Task: estimate the r2SCAN result for Ti3Mo3SiGe2 (P-62m) (on the lattice of Ti3Co3SiGe2).
Answer: D(EF) 0.900 states/eV per atom

Q: What does PBE give for Al3As2Sb (I-4m2) (remark: doubtful)?
A: The effective mass of electrons is 0.14 m_e.

Q: What does r2SCAN give for fluorite-type mercuric fluoride?
A: The bulk modulus B0 is 105 GPa.
Experimentally, it has a bulk modulus of 94.4 GPa (powder, high-pressure X-ray diffraction).

Task: estimate the PBEsol result for orthorhombic PbCd2SeTe2 (Imm2) (at 4 GPa).
Answer: calculated VBM–CBM gap 0.9 eV

Q: What does PBE give for WMoN2 (P-6m2) (+2% biaxial strain in the (0001) plane)?
A: The strain perpendicular to the (0001) plane is -1.330 %.

Task: estimate the PET-OMat-S+D3(BJ) (machine-learned potential) result for trigonal Ga2PAs (P3m1) (P3m1 configuration, 33% heteroatomic pairs).
Answer: enthalpy of formation -0.3 eV/atom

Q: What does GFN1-xTB (tight binding) give for rhombohedral Ti4CN3 (R-3m)?
A: The V/N is 9 Å³ per atom.

Q: What does WC give for monoclinic Mg4CdHgO6 (P2/m) (remark: doubtful: it includes the strain energy of another functional's geometry)?
A: The enthalpy of formation is -2.0 eV/atom.

Task: estimate the PBE result for orthorhombic Hf2Ag (Cmcm).
Answer: V/N 21 Å³ per atom

Q: What does SevenNet-0+D3(BJ) (machine-learned potential) give for In2AlN3 (P3m1) (+2% biaxial strain in the (10-10) plane)?
A: The V/N is 14 Å³ per atom.

Task: estimate the PBEsol result for Ta2Nb2V2C5N (Pm) (-2% biaxial strain in the (001) plane).
Answer: density of states N(E) averaged over approximately EF ± 0.4 eV 0.485 states/eV per atom, E(ε) − E(0) 10.05 meV per atom and average in-plane normal stress (+ tensile, − compressive) -7.203 GPa

Q: What does PBEsol give for tetragonal FePtCo6 (P4/mmm)?
A: The V/N is 11 Å³ per atom.

Task: estimate the r2SCAN result for orthorhombic FePtLiNi (Pmmm) (remark: doubtful: it includes the strain energy of another functional's geometry).
Answer: enthalpy of formation -0.2 eV/atom

Task: estimate the PET-OMAD-S (machine-learned potential) result for Ta3C2 (R3m).
Answer: arithmetic mean of the Voigt and Reuss shear moduli 85.08 GPa, Hill Young's modulus EH 229.1 GPa, elastic modulus C11 415.8 GPa, elastic modulus C12 129.7 GPa, elastic modulus C13 174.5 GPa and elastic modulus C33 450.5 GPa

Q: What does LDA give for CuCoNi2 (P-6m2)?
A: The density of states N(E) averaged over approximately EF ± 0.2 eV is 1.153 states/eV per atom, the mean Fermi velocity ⟨vF⟩ is 2.865 10⁵ m/s, the spin polarization P close to the Fermi level is -69.83 % and the maximum local spin moment is 1.723 Bohr magnetons.

Task: estimate the PBE result for orthorhombic LuCrSn4 (Cmmm).
Answer: V/N 24 Å³ per atom